Calculated properties

PET-OMat-S (machine-learned potential) run on RbBi2 (Fd-3m), Cs substituting for Rb, 1 in 8 finished: substitution energy = 0.01 eV
RPBE run on tetragonal GeSi5N8 (I-4, no. 82), neutral vacant nitrogen site (next to 1 Ge and 2 Si), supercell size: 28 atoms, reference: pure elements (remark: doubtful: it includes the strain energy of another functional's geometry) finished: defect formation energy = 3.44 eV
HSE06@PBE run on zircon (ZrSiO4), neutral vacant oxygen site, supercell size: 36 atoms finished: calculated largest gap near E_F = 4.019 eV, calculated HOMO-LUMO energy gap ΔE_HL = 4.019 eV [experiment: undoped ZrSiO4 (body-centred tetragonal, I41/amd): band gap 6.5 eV (approximate experimental value)]
HSE06@PBE run on alpha-PbO (P4/nmm) finished: calculated direct gap E_g,dir = 3.232 eV [experiment: smallest direct gap 2.84 eV (300 K, optical absorption)]
PET-OMat-S (machine-learned potential) run on cubic BeFeNiSi (F-43m, no. 216) finished: minimum optical phonon frequency ω_min at the Γ point (imaginary modes negative) = 274.7 cm^-1
revPBE run on tetragonal Ta2Co(101) slab (I4/mcm, no. 140), thickness t = 3.9 Å (remark: doubtful: it includes the strain energy of another functional's geometry) finished: γ_surf = 2.89 J/m²
PBEsol run on wurtzite zinc telluride (P6_3mc, no. 186), neutral zinc on the tellurium site, supercell size: 36 atoms finished: mean radial displacement of the defect's first coordination shell (positive outward) = -0.086 Å, maximum host-atom displacement = 0.105 Å
MACE-MPA-0 (machine-learned potential) run on hexagonal MnMoN2 (P6_3/mmc, no. 194) finished: volume = 9.4 Å3/atom
MACE-MPA-0 (machine-learned potential) run on pyrochlore-type lanthanum zirconium oxide, gallium atom occupying a zirconium lattice site, site fraction 1/8 finished: substitution energy = 5.83 eV
PBEsol run on trigonal Sc2InN3(10-10) slab (P-3m1, no. 164), thickness t = 5.6 Å finished: γ_surf = 2.82 J/m²
PBE run on cubic nickel diarsenide (NiAs2) (Fm-3m, no. 225) finished: enthalpy of formation = -0.13 eV/atom
SevenNet-0 (machine-learned potential) run on orthorhombic Pd3Li3Al2 (Pmm2, no. 25), silver atom occupying a palladium lattice site (site 1 of 2), site fraction 1/12 finished: substitution energy = 1.02 eV